DFT results

When InSbO₂ in R3̄m, rhombohedral is calculated with SG4, the volume is 15.9 Å³/atom.

When Ba2Mg3CdSb4 in C222 is calculated with GGA-PBEsol, the volume is 29.7 Å³/atom.

When TiPt₅ in Cmmm, orthorhombic is calculated with MACE-MPA-0 (machine-learned potential), the volume is 15.4 Å³/atom.

We ran GFN1-xTB (tight binding) on In3Al2P4Sb in R3m (+1.5% biaxial strain in the (0001) plane) and found that its volume is 25.0 Å³/atom.

We ran SevenNet-l3i5+D3(BJ) (machine-learned potential) on Bi₂S₂BrCl in Pmm2, orthorhombic (remark: doubtful: it relaxed to a cell whose proportions differ from the given one's by over 8%) and found that its volume is 28.4 Å³/atom.

We ran GGA-PBEsol on Sr₂TiSnO₆ in C2/m, monoclinic and found that its volume is 12.5 Å³/atom.

We ran HSE06 hybrid DFT on Ta₂NbSi₂ in P4/mbm, tetragonal and found that its volume is 15.6 Å³/atom.

When Nb₂Pt₃ in Immm, orthorhombic is calculated with GGA-PBEsol, the volume is 15.7 Å³/atom.

When SrMgNiGa in R3m, rhombohedral is calculated with rVV10, the volume is 23.7 Å³/atom.

We ran r2SCAN meta-GGA on Mg2HfTiO6 in R3 (-0.75% uniaxial strain along [0001]) and found that its volume is 10.7 Å³/atom.

We ran DFT-LDA on CdI2-type HfS₂ (+1% uniaxial strain along [1-100]) and found that its volume is 20.8 Å³/atom.

We ran SCAN+rVV10 on WHfS₂Se₂ in R3m, rhombohedral and found that its volume is 21.1 Å³/atom.

When Au₃SnBi₂ in I4/mmm, tetragonal is calculated with r2SCAN meta-GGA, the volume is 24.8 Å³/atom.

We ran HSEsol on TaFePtPd in I4̄m2, tetragonal (+2% biaxial strain in the (001) plane) and found that its volume is 14.8 Å³/atom.

We ran r2SCAN meta-GGA on CdN₆ in C2, monoclinic and found that its volume is 14.3 Å³/atom.

When Na₆TePo₂ in Immm, orthorhombic is calculated with GGA-PBEsol, the volume is 33.3 Å³/atom.

When CuInSiO₄ in Imma, orthorhombic is calculated with GGA-PBEsol, the volume is 11.0 Å³/atom.

When Ca₂TiGeO₆ in Fm3̄m, cubic is calculated with rigid-ion Morse (force field), the volume is 10.9 Å³/atom.

When Ga₄N₃As in Cm, monoclinic is calculated with PET-OMat-S (machine-learned potential), the volume is 14.4 Å³/atom.

When In₃Te₄ in R3̄m, rhombohedral (+0.75% uniaxial strain along [1-100]) is calculated with HSE06+D3(BJ), the volume is 29.1 Å³/atom.

We ran PET-OMAD-S (machine-learned potential) on Ru₃Zr₂Si in P3̄m1, trigonal and found that its volume is 15.3 Å³/atom.

When SrCuZnGa2 in I-4m2 is calculated with GAM, the volume is 21.2 Å³/atom.

When Nb₃Ru₆Mn₂Fe in Immm, orthorhombic is calculated with PET-OMat-S (machine-learned potential), the volume is 14.9 Å³/atom.

When MoCo₃ in I4/mmm, tetragonal is calculated with SevenNet-0 (machine-learned potential), the volume is 11.7 Å³/atom. In experiments on MoCo3 (P63/mmc), the volume is 11.69 Å³/atom (diffraction).